Simulation summary

Hf₃Li₂O₇ (P2₁, No. 4)
functional: HSE
magnetic moment: 0.00 μB/atom

Au₄P₂S₆ (P-1, No. 2)
functional: GGA-PBE
formation energy: -0.13 eV/atom

calcite-type TiBO₃
functional: r²SCAN
volume: 9.3 Å³/atom
lab value: volume = 9.42 Å³/atom (diffraction)

RuNiK₂H₆ (Fm-3m, No. 225)
functional: r²SCAN+rVV10
magnetic moment: 0.00 μB/atom

Na2CuAlAs2 (Pccm)
functional: DD-r²SCANH with spin-orbit coupling
excess of the least direct gap over the band gap by DD-r2SCANH: 0.00 eV

IrCo₂Ta (P4/mmm, No. 123)
functional: r²SCAN
magnetic moment: 0.40 μB/atom

Eu₂HIF₂ (P-3m1, No. 164)
functional: r²SCAN+U, with Eu²⁺ and U = 5 eV
position of the lowest empty 4f level by r2SCAN+U: 11.6 eV
position of the highest filled 4f level by r2SCAN+U: 1.0 eV

NaMoO2 (R-3m)
functional: r²SCAN+U
volume: 11.7 Å³/atom

Ca5Mn2O4(OH)8 (P-1)
functional: r²SCAN+U+rVV10
largest atomic moment: 3.30 μB
magnetisation: 0.00 T
lead of parallel spins over the best other order: -41 meV per magnetic atom

CaCl₂O₈ (P-1, No. 2)
functional: r²SCAN
magnetic moment: 0.00 μB/atom

La₂CsBr₄Cl (I4/mcm, No. 140)
functional: r²SCAN+rVV10
density: 4.94 g/cm³
energy above competing phases: 35 meV/atom
cohesive energy: 4.21 eV/atom

Li3AuSe2 (Ibam)
functional: r²SCAN
theoretical band gap: 2.48 eV

TiO₂-II (Pbcn, No. 60), NM calculation
functional: r²SCAN+U
volume: 10.3 Å³/atom
lab value: TiO2 (P42/mnm): volume = 10.41 Å³/atom (diffraction)

Al₂NiGeO₆ (R3, No. 146)
functional: r²SCAN
density: 5.19 g/cm³
energy above competing phases: 32 meV/atom
cohesive energy: 5.70 eV/atom

TiSmO₃Cl (C2/m, No. 12)
functional: r²SCAN
formation energy: -3.39 eV/atom

Mo₄V₂Li₃O₁₁ (C2/m, No. 12)
functional: r²SCAN+U+rVV10
volume: 10.7 Å³/atom